Computed values

Formula & Space group & lab value & Functional & Remark & Result \\
\hline
tetragonal SrCu7P8N16 & #82 & - & B3LYP & - & computed Eg 0.0 eV \\
Pm15AsSe8O48 & P1 & - & HSE06 hybrid DFT & 4f levels left out & computed Eg 4.4 eV \\
triclinic Ca16NiSi7O32 & #1 & - & r2SCAN meta-GGA & - & bulk modulus K 107 GPa \\
ZnV2O6 & Pbcn & ZnV2O6 (monoclinic ambient phase, C2/m): bulk modulus 129 GPa (300 K, high-pressure synchrotron powder XRD) & r2SCAN+U & - & bulk modulus K 162 GPa \\